First-principles data

PBEsol run on Cs3RbH4 (Pm-3m) finished: volume per atom = 29.6 A^3/atom
SevenNet-0 (machine-learned potential) run on InGaPSb (P3m1), Sb_P[0] defect, -2.4% biaxial epitaxial strain on (0001) (ordered-phase indexing), 36-atom simulation cell, elemental phases as reference finished: formation energy E_f = 0.54 eV
PBE run on Ge2N2O (Cmc21) finished: volume per atom = 14.3 A^3/atom [experiment: volume = 13.68 Å³/atom (diffraction)]
PBE0 run on Cd2ZnTe3 (I-4m2), Cu_Zn defect, 1/5 substitution finished: calculated largest spacing between adjacent energy levels near the Fermi level = 1.351 eV, maximum local spin moment = 0.088 μ_B
PBE run on Cd3HgZnTe5(010) slab (Cm), 6.8 Å thick film (remark: doubtful: it includes the strain energy of another functional's geometry) finished: specific surface energy = 0.26 J m-2
LDA run on Ni2AuInBi(11-20) slab (P3m1), 4.4 Å thick film finished: near-Fermi-level density of states (DOS, window half-width ≈ 0.2 eV) = 0.673 states/eV per atom
r2SCAN+rVV10 run on InAlP2 (R3m), (11-20) surface, 4.0 Å film finished: E_vac − E_CBM = 3.60 eV
PBEsol run on IrRh2Sn(100) slab (I4/mmm), 7.9 Å thick film finished: specific surface energy = 1.99 J m-2
PET-OMat-S (machine-learned potential) run on chalcopyrite MgSiP2, Si_P[0] defect, 32-atom supercell, referenced to the pure elements finished: formation energy E_f = 1.95 eV
MACE-MPA-0 (machine-learned potential) run on Ba2GeSe2Te2 (P21/m) finished: volume per atom = 35.2 A^3/atom [experiment: volume = 33.13 Å³/atom (diffraction)]
PBE run on Na4Ta3SbO12 (P-1) finished: volume per atom = 12.0 A^3/atom
PBEsol run on HfZrTa2Nb2V2C8 (R3m) finished: near-Fermi-level density of states (DOS, window half-width ≈ 0.4 eV) = 0.372 states/eV per atom
SevenNet-l3i5 (machine-learned potential) run on Zr2PtZn (P4mm) finished: K0 = 132 GPa
PBE run on LiNbO2 (P63/mmc), H_i[0] defect, referenced to the elemental phases, 32 atoms per supercell, biaxial ε∥ = +1% in (0001) finished: formation energy E_f = 2.35 eV
HSE06 run on Al2InGa3P6 (Cm) (remark: doubtful: it includes the strain energy of another functional's geometry) finished: excess enthalpy over a mechanical mixture of Cm InGaP2 and Cm AlGaP2 = 0.452 meV atom⁻¹
HSE06 run on In2AsSb(11-20) slab (P3m1), 4.4 Å thick film finished: calculated smallest direct gap = 2.194 eV [experiment: InAs0.50Sb0.50 (alloy, zinc blende, F-43m): band gap = 0.11 eV (film, 5 K, magneto-infrared transmission)]